{"formula": "InGeTe3", "sg": "R-3, no. 148", "xc": "r2SCAN+rVV10", "calculated band gap [eV]": 0.88}
{"formula": "W2HfO8", "sg": "C2/m, no. 12", "xc": "HSE06", "calculated band gap [eV]": 4.97}
{"formula": "ordered Mg0.25Zn0.75Se", "sg": "I-42m, no. 121", "xc": "HSEsol", "calculated band gap [eV]": 2.62}
{"formula": "ZrSi2O6", "sg": "C2/c", "xc": "an optimally tuned hybrid with spin-orbit coupling", "calculated band gap [eV]": 8.43}
{"formula": "4H-ZnSe", "sg": "P63mc, no. 186", "xc": "an optimally tuned hybrid with spin-orbit coupling", "calculated band gap [eV]": 2.91, "measured": "ZnSe (F-43m): band gap 2.58 eV (298 K, direct)"}
{"formula": "LuSb3O6", "sg": "R-3, no. 148", "xc": "HSE06", "calculated band gap [eV]": 3.61}
{"formula": "ordered CuInSe0.5S1.5", "sg": "C2, no. 5", "xc": "r2SCAN+rVV10", "calculated band gap [eV]": 0.29, "measured": "CuInSe0.5S1.5 (alloy, I-42d): band gap 1.33 eV (film, 295 K, optical transmission)"}
{"formula": "Ta3YO9", "sg": "P21/m, no. 11", "xc": "MS2", "calculated band gap [eV]": 3.65}
{"formula": "CaSn2P2", "sg": "P63/mmc", "xc": "r2SCAN+rVV10", "calculated band gap [eV]": 0.56}
{"formula": "SrZr4As6O24", "sg": "R-3, no. 148", "xc": "HSE06", "calculated band gap [eV]": 6.41}
{"formula": "YTeBr", "sg": "Pmmn, no. 59", "xc": "HSE06", "calculated band gap [eV]": 1.97}
{"formula": "VSc2O5", "sg": "P1, no. 1", "xc": "HSE06", "calculated band gap [eV]": 1.47}
{"formula": "In3AuSr", "sg": "I4mm, no. 107", "xc": "r²SCAN", "calculated band gap [eV]": 0.00}
{"formula": "SbSiTe3", "sg": "R-3", "xc": "DD-RSH-CAM with spin-orbit coupling", "calculated band gap [eV]": 0.89, "measured": "band gap 0.6 eV (powder, optical absorption edge)"}
{"formula": "(C4H3O2N2F)(C2H3OF3)", "sg": "P21, no. 4", "xc": "r2SCAN+rVV10", "calculated band gap [eV]": 3.44}
{"formula": "monoclinic Sc2O3", "xc": "an optimally tuned hybrid", "calculated band gap [eV]": 5.83, "measured": "Sc2O3 (Ia-3): band gap 5.9 eV (single crystal)"}
{"formula": "Ga4Co5Fe", "sg": "P4/mmm, no. 123", "xc": "r²SCAN", "calculated band gap [eV]": 0.00}
{"formula": "Co7Fe3", "sg": "P4/mmm, no. 123", "xc": "r²SCAN", "calculated band gap [eV]": 0.00}
{"formula": "ordered MgGe0.5Si0.5P2", "sg": "I-4, no. 82", "xc": "HSE06", "calculated band gap [eV]": 2.10}
{"formula": "Al3AgAs2Se2", "sg": "P-4m2, no. 115", "xc": "HSE06", "calculated band gap [eV]": 2.06}
{"formula": "ZnIn2SnP4", "sg": "I-4", "xc": "DD-r2SCANH with spin-orbit coupling", "calculated band gap [eV]": 1.51}
{"formula": "monoclinic CrSrO4", "xc": "r2SCANh", "calculated band gap [eV]": 4.05, "measured": "band gap 2.44 eV"}
{"formula": "CaSiO3-walstromite", "xc": "DD-RSH-CAM", "calculated band gap [eV]": 8.86}
{"formula": "SnZnCu2Te3Se", "sg": "Cm, no. 8", "xc": "r2SCAN+rVV10", "calculated band gap [eV]": 0.00}